Computed values

| Compound | Symmetry | Case | Method | Computed largest gap near E$_{F}$ [eV] | Computed energy of the lowest unoccupied state relative to the highest occupied state [eV] | lab value |
|---|---|---|---|---|---|---|
| BaH$_{5}$O$_{3}$Cl | P4/nmm, No. 129 | $\mathrm{Sr_{Ba}}$, substitution level 1/4 | HSE06+D3(BJ) | 6.808 | 6.808 | - |
| UCoO$_{4}$ | Imma, No. 74 | - | DFT-r2SCAN | 0.741 | 0.741 | - |
| wurtzite beryllium oxide | - | $\mathrm{H_{O}}$, substitution level 1/36 | TASK | 6.164 | 2.247 | undoped BeO (P63mc): band gap 10.59 eV (ground-state structure, not zinc-blende; at Γ) |
| monazite-type lanthanum vanadate | - | $\mathrm{As_{V}}$, substitution level 1/4 | DFT-HSE06 | 5.348 | 5.348 | undoped LaVO4 (monoclinic monazite, P21/c): band gap 3.5 eV (powder) |
| Rb$_{2}$CuF$_{5}$ | P4/mmm, No. 123 | $\mathrm{Cl_{F}}$ (5-fold site), substitution level 1/20 | DFT-r2SCAN | 4.016 | 0.720 | - |
| stishovite (silica) | - | $\mathrm{P_{Si}}$, substitution level 1/8 | DFT-r2SCAN | 2.889 | 0.000 | undoped SiO2 (P42/mnm): optical gap 8.75 eV (single crystal, 290 K, optical absorption threshold) |
| 6H-silicon carbide | - | $\mathrm{Ir_{Si}}$ (site 2 of 3), substitution level 1/24 | DFT-PBEsol | 0.498 | 0.000 | undoped SiC (6H, P63mc): band gap 2.86 eV (300 K) |
| CsLiSeO$_{4}$ | F$\bar{4}$3m, No. 216 | $\mathrm{V_{Li}}$ (q = 0), 56-atom simulation cell | DFT-r2SCAN | 4.873 | 0.000 | - |